Within r2SCAN meta-GGA, LaPtSn [P6$_3$/mmc, #194] is found to have a net magnetic moment μ of 0.00 μ_B/atom.

cotunnite-type TaON was studied in r2SCAN meta-GGA, where its formation energy equals -1.92 eV/atom.

Cs$_2$MgMnF$_6$ [P4/mmm, #123] was studied in r²SCAN+U, where its maximum local magnetic moment equals 4.29 μB, its μ_0M_s equals 0.00 T and its energy by which FM order is favored over the best competing order equals -7.5 meV per magnetic atom.

HfNiIr [Pnma, #62] was studied in r2SCAN meta-GGA, where its volumetric mass density equals 15.75 g/cm³, its E$_{compound}$ − E$_{competing}$ phases equals 98 meV per atom, its atomization energy per atom equals 6.71 eV/atom and its density of states at the Fermi level equals 0.55 per eV per atom.

As measured, Al2Se3 (wurtzite, P63mc) has a band gap of 3.1 eV (298 K). As measured, Al2Se3 (α) has a density of 3.91 g/cm³. Al2Se3 [P21] was studied in HSEsol, where its theoretical lowest direct bandgap equals 2.92 eV and its volumetric mass density equals 3.96 g/cm³.

Within GGA-PBE, Ba$_2$Pt$_3$O$_8$ [R$\bar{3}$m, #166] is found to have a volumetric mass density of 7.91 g/cm³ and an atomization energy per atom of 4.76 eV/atom.

cubic perovskite BaCeO$_3$ was studied in r2SCAN meta-GGA, where its net magnetic moment μ equals 0.00 μ_B/atom.

Within GGA-PBE, inverse Heusler Fe$_2$NiGa is found to have a formation energy of -0.17 eV/atom.

perovskite PrCoO$_3$ [Pnma, #62] was studied in GGA-PBE (remark: 4f moments left out), where its net magnetic moment μ equals 0.00 μ_B/atom.

Within GGA-PBE, LaAuO$_3$ [Pbcm, #57] is found to have a volumetric mass density of 8.24 g/cm³, an E$_{compound}$ − E$_{competing}$ phases of -74 meV per atom and an atomization energy per atom of 5.23 eV/atom.

BiVO4 [R3] was studied in GGA-PBE, where its net magnetic moment μ equals 0.00 μ_B/atom.

Experiment gives KNbF6 (P-4c2) a volume of 16.85 Å³/atom (diffraction). KNbF$_6$ [Fm$\bar{3}$m, #225] was studied in GGA-PBE, where its mean atomic volume equals 24.6 A^3/atom.

EuH$_2$S$_2$ [R$\bar{3}$m, #166] was studied in r²SCAN+U, with Eu²⁺ and U = 5 eV, where its energy gap E$_g$ including the 4f states at the r2SCAN+U level equals 2.40 eV.

Within HSEsol, SmAgTe$_2$ [P$\bar{3}$m1, #164] (remark: 4f levels left out) is found to have a theoretical lowest direct bandgap of 1.39 eV.

Zr$_2$RhIrSn$_2$ [P$\bar{4}$m2, #115] was studied in r2SCAN meta-GGA, where its net magnetic moment μ equals 0.00 μ_B/atom.

In experiments on LiFePO4 (Pnma), the density is 3.44 g/cm³. Within r2SCAN meta-GGA, LiFePO4 [Cmcm] is found to have a volumetric mass density of 3.72 g/cm³ and an atomization energy per atom of 5.20 eV/atom.

AgI$_3$ [R$\bar{3}$m, #166] was studied in r²SCAN+rVV10, where its theoretical energy band gap equals 0.17 eV.

SrBiF7 [P21] was studied in r2SCAN meta-GGA, where its decomposition energy per F$_2$ released equals 1.63 eV per molecule and its first-stage gravimetric F$_2$ release capacity equals 8.8 %.

BaNiTiSeS$_2$ [Cmcm, #63] was studied in r2SCAN meta-GGA, where its volumetric mass density equals 5.17 g/cm³, its E$_{compound}$ − E$_{competing}$ phases equals 97 meV per atom, its atomization energy per atom equals 4.80 eV/atom and its density of states at the Fermi level equals 0.22 per eV per atom.

Within r²SCAN+rVV10, KCrF$_3$ [Pnma, #62] is found to have a volumetric mass density of 3.46 g/cm³, an E$_{compound}$ − E$_{competing}$ phases of 72 meV per atom and an atomization energy per atom of 4.37 eV/atom.

Experimentally, TlCl3 (CrCl3 type) has a formation enthalpy of -315 kJ/mol. Within r2SCAN meta-GGA, TlCl$_3$ [R$\bar{3}$c, #167] is found to have a formation energy of -0.82 eV/atom.

Within r2SCAN meta-GGA, Ca5(O2)4Cl2 [C2] is found to have a net magnetic moment μ of 0.00 μ_B/atom.

Within r²SCAN+rVV10, Mn$_2$FeSe$_3$ [P6$_3$/mcm, #193] is found to have a theoretical lowest direct bandgap of 0.60 eV.

Ta$_2$I$_7$Br [Cm, #8] was studied in HSE06 with spin-orbit coupling, where its theoretical energy band gap equals 0.88 eV.